Simulation summary

We ran B3LYP on tetragonal WO3 (space group P-42_1m) (biaxially strained by -1.5% in the (001) plane) and found that its calculated band gap is 2.5 eV. Measurements on WO3 (P21/c) find a band gap of 2.8 eV (n-type). We ran M06-SX on rock-salt ScS (space group Fm-3m) (uniaxial strain ε = -0.75% along [001]) and found that its volume is 17 Å³/atom. Experiment gives unstrained ScS (Fm-3m) a volume of 17.23 Å³/atom (diffraction). We ran HSE06 hybrid DFT on Be2Si2P3As (space group C2) and found that its calculated band gap is 1.7 eV. When monoclinic ordered Sr0.5Ca0.5N2 (space group C2) (uniaxial strain ε = -1% along [010]) is calculated with WC, the volume is 14 Å³/atom.